Computed values

GW (G0W0@PBEsol) gives ZrTiO$_{4}$ (Cmmm) a theoretical lowest direct bandgap of 3.684 eV. Experiment gives ZrTiO4 (alloy, Pbcn) a band gap of 3.65 eV (diffuse reflectance at room temperature).

LDA gives Na$_{2}$TaNbO$_{6}$ (Amm2) (remark: doubtful: it includes the strain energy of another functional's geometry) a formation enthalpy of -2.9 eV per atom.

PBE gives Cu$_{2}$GaAlO$_{4}$ (P$\bar{3}$m1) a shear modulus (VRH average) of 67.86 GPa, a Hill-averaged Young's modulus of 178.2 GPa, a second-order elastic constant C$_{11}$ of 250.2 GPa, a second-order elastic constant C$_{12}$ of 77.10 GPa and a second-order elastic constant C$_{13}$ of 88.26 GPa.

r2SCAN gives HfGeO$_{4}$ (P$\bar{4}$2$_{1}$m) (remark: doubtful: it includes the strain energy of another functional's geometry) a formation enthalpy of -2.8 eV per atom.

GFN1-xTB (tight binding) predicts that SnSi5C6 (P3m1) (+3% uniaxial strain along [11-20]) has a theoretical E$_{gap}$ of 1.8 eV.

PBEsol predicts that InAl$_{3}$O$_{6}$ (R3) (+2.4% (0001) biaxial strain) has a strain perpendicular to the (0001) plane of -1.467 %.

PBEsol predicts that HfZrO$_{4}$ (P$\bar{4}$m2) (+0.8% uniaxial deformation along [110]) has a cell volume per atom of 11 Å³/atom.

SevenNet-l3i5 (machine-learned potential) gives Co$_{2}$Cu$_{3}$Al$_{3}$ (P$\bar{6}$m2) a formation enthalpy of -0.2 eV per atom.

PET-OMat-S (machine-learned potential) predicts that CrMoO$_{6}$ (Amm2) (under 6 GPa pressure) has a cell volume per atom of 13 Å³/atom.

r2SCAN gives LiMnVF$_{6}$ (P4$_{2}$nm) (-0.75% (110) biaxial strain) a density of electronic states g(E) within roughly 0.4 eV on either side of the Fermi level of 0.263 states/eV per atom, a spin polarisation near the Fermi level of 100 %, a maximum spin magnetic moment on a single atom of 4.585 μB, an E(ε) − E(0) of -9.621 meV per atom and an average of the two in-plane principal stresses (tension taken as positive) of -1.594 GPa.

GFN1-xTB (tight binding) predicts that HfV3N4 (P4/mmm) (remark: without LO-TO splitting) has an ω$_{max}$(Γ) of 555 cm⁻¹.

PBEsol+D3(BJ) predicts that cubic InP (F$\bar{4}$3m) (-1% (001) biaxial strain) has a cell volume per atom of 25 Å³/atom. As measured, unstrained InP (F-43m) has a volume of 25.03 Å³/atom (diffraction).

r2SCAN predicts that Sc3InAl2N6 (Cm) (remark: doubtful) has a m$_{h}$* (harmonic average over directions) of 1.799 m₀.

PW91 gives TiNiGe (F$\bar{4}$3m) (with the lattice vectors of TiNiSn) a magnetic moment per atom of 0.0 Bohr magnetons per atom.

PET-OMat-S (machine-learned potential) predicts that Mo2CSi (R-3m) (remark: without LO-TO splitting) has an ω$_{max}$(Γ) of 612 cm⁻¹.

r2SCAN predicts that MoAg (R$\bar{3}$m) has a density of electronic states g(E) within roughly 0.2 eV on either side of the Fermi level of 0.711 states/eV per atom and a total energy with respect to the P21/m structure of 130.6 meV per atom.